Computed values

| crystal | symmetry | system | observed | functional | remark | result |
|---|---|---|---|---|---|---|
| rhombohedral yttrium sesquiselenide | R3̄m, rhombohedral | - | - | LDA | - | calculated smallest direct gap 2.042 eV |
| W3Ni2Al4 | C222 | - | - | PBEsol | - | volume 14.0 Å³ per atom |
| monoclinic carbon dioxide | C2/c, monoclinic | - | - | HSE06@PBE | - | calculated smallest direct gap 9.447 eV |
| rocksalt tin arsenide | Fm3̄m, cubic | - | - | PET-OMat-S (machine-learned potential) | - | volume 24.3 Å³ per atom |
| trigonal ordered SnS₀.₅SeTe₀.₅ | P3m1, trigonal | 4 GPa | - | PBE+D3(BJ) | - | change in volume -8.468 % |
| rhombohedral ordered GaTe₀.₅Se₀.₅ | R3m, rhombohedral | - | GaTe0.5Se0.5 (alloy, monoclinic, C2/m): band gap = 1.8 eV (nanostructure, photoluminescence) | PBE0@PBE | doubtful: the step to a band edge, which was taken from another method's bands, may not hold here | calculated band gap 1.10 eV |
| SiBr4 | P21/c | - | volume = 33.91 Å³/atom (147 K, diffraction) | LDA | - | volume 30.0 Å³ per atom |
| wurtzite InN | P63mc | -1.5% uniaxial strain along [0001] | unstrained InN (P63mc): a = 3.54, c = 5.7 Å; unstrained InN (wurtzite, P63mc): density = 6810 kg/m³ (300 K) | PBE | - | lattice constant a 3.597 Å; lattice constant c 5.704 Å; density 6.694 g/cm³; mean distance to the nearest neighbour 2.181 Å; shortest distance from In to its first shell of neighbours 2.181 Å; longest distance from In to its first shell of neighbours 2.185 Å |
| rhombohedral ordered Ga₀.₅Al₀.₅N | R3̄m, rhombohedral | 6 GPa | - | PBEsol | - | volume 8.6 Å³ per atom |
| SiMoN2 | R-3m | - | - | PBEsol | - | density 7.169 g/cm³; mean distance to the nearest neighbour 1.996 Å; lattice constant a 2.768 Å; lattice constant c 15.92 Å; mean distance from the Si site to its 6 nearest neighbours 1.903 Å |
| monoclinic ordered ZnAl₁.₅In₀.₅Se₄ | C2, monoclinic | - | - | PET-MAD-S 1.6 (machine-learned potential) | - | lowest optical phonon at the zone centre (negative if imaginary) 48.86 cm⁻¹ |
| 39R-silicon carbide | R3m, rhombohedral | +1.5% (0001) biaxial strain | unstrained SiC (α, P63mc): electron mass = 0.62 m_e (weighted average over directions) | PBEsol | - | mean electron mass 0.46 electron masses |